Simulation summary

## low quartz (SiO<sub>2</sub>), +2.4% shear strain between [11-20] and [0001]
DFT-PBEsol results
calculated smallest direct gap: 5.982 eV
lab value: unstrained SiO2 (P42/mnm): optical gap = 8.75 eV (single crystal, 290 K, optical absorption threshold)

## HfTi4S10 [P-3m1], +3% biaxial strain in the (0001) plane, other dimensions held
r²SCAN+D3(BJ) results
calculated smallest direct gap: 0.523 eV

## ordered Cs<sub>0.5</sub>Na<sub>0.5</sub>O [C2/c]
GW (G0W0 from r²SCAN) results
calculated smallest direct gap: 4.135 eV

## La<sub>2</sub>Zr<sub>2</sub>O<sub>7</sub> pyrochlore, -1% biaxial strain in the (001) plane
DFT-PBEsol results
calculated smallest direct gap: 3.833 eV

## In<sub>2</sub>HfBr<sub>2</sub>I<sub>4</sub> [C2/m], -1.5% biaxial strain in the (100) plane
HSE12s results
calculated smallest direct gap: 2.843 eV

## AgGaTe2 [I-42d], +0.5% biaxial strain in the (001) plane
MS-PBEl results
calculated smallest direct gap: 0.423 eV
lab value: unstrained AgGaTe2 (I-42d): band gap = 1.32 eV

## Zr2Mo3WO16 [P1], -1% biaxial strain in the (001) plane
DFT-HSE06 results
calculated smallest direct gap: 4.471 eV

## Cu<sub>2</sub>HgSiS<sub>4</sub> [I-42m]
DFT-HSE06 results
calculated smallest direct gap: 1.669 eV
hole mass (harmonic mean over directions): 0.544 m_e

## chlorothiazide form I (C<sub>7</sub>H<sub>6</sub>ClN<sub>3</sub>O<sub>4</sub>S<sub>2</sub>), +1% biaxial strain in the (001) plane
DD-r²SCANH results
calculated smallest direct gap: 6.282 eV

## O3-NaScO<sub>2</sub> [R-3m]
DSH results
calculated smallest direct gap: 7.982 eV

## MgCdZnS<sub>3</sub> [P6<sub>3</sub>mc]
DFT-HSE06 results
calculated smallest direct gap: 2.882 eV
hole mass (harmonic mean over directions): 0.674 m_e

## perovskite BiInO<sub>3</sub> [Pna2<sub>1</sub>], +0.8% uniaxial strain along [010]
DFT-r2SCAN results
calculated smallest direct gap: 3.519 eV

## GeH<sub>2</sub>F<sub>2</sub> [C2/m]
r²SCAN+rVV10 results
remark: doubtful
calculated smallest direct gap: 3.957 eV

## In<sub>7</sub>GaSe<sub>5</sub>S<sub>3</sub> [P3m1]
HSE06+D3 results
calculated smallest direct gap: 1.212 eV

## CuGa2PS2 [I-4m2], +3% uniaxial strain along [001]
DFT-r2SCAN results
calculated smallest direct gap: 0.823 eV

## LiNbTe2 [P63/mmc]
DFT-HSE06 results
calculated smallest direct gap: 1.298 eV
hole mass (harmonic mean over directions): 0.718 m_e